ReB2-type B<sub>2</sub>Ru, +1% uniaxial strain along [0001] by HSE06 → volume 8.8 Å³/atom [observed: unstrained B2Ru (Pmmn): volume 8.97 Å³/atom (diffraction)]
RhV<sub>8</sub> [I4/mmm, No. 139], +1.2% uniaxial strain along [001] by PET-OMat-S (machine-learned potential) → volume 13.5 Å³/atom
antiperovskite AuCa<sub>3</sub>N by SOGGA → volume 21.7 Å³/atom [observed: volume 22.42 Å³/atom (diffraction)]
Rb2NaGaI4 [P2/m], at 2 GPa by r2SCAN+SOC → volume 38.0 Å³/atom
MgSe<sub>2</sub>Sn [R-3m, No. 166] by PBEsol → volume 23.6 Å³/atom
Rh2O3(II)-type Ga<sub>2</sub>O<sub>3</sub>, +1% biaxial strain in the (100) plane by PBEsol → volume 9.5 Å³/atom [observed: unstrained Ga2O3 (C2/m): volume 10.44 Å³/atom (273 K, diffraction)]
CdMgO<sub>7</sub>V<sub>2</sub> [C2, No. 5] by PET-OMAD-S (machine-learned potential) → volume 13.0 Å³/atom
GeHf<sub>2</sub>O<sub>8</sub>Sn [Cmm2, No. 35] by r2SCAN → volume 11.6 Å³/atom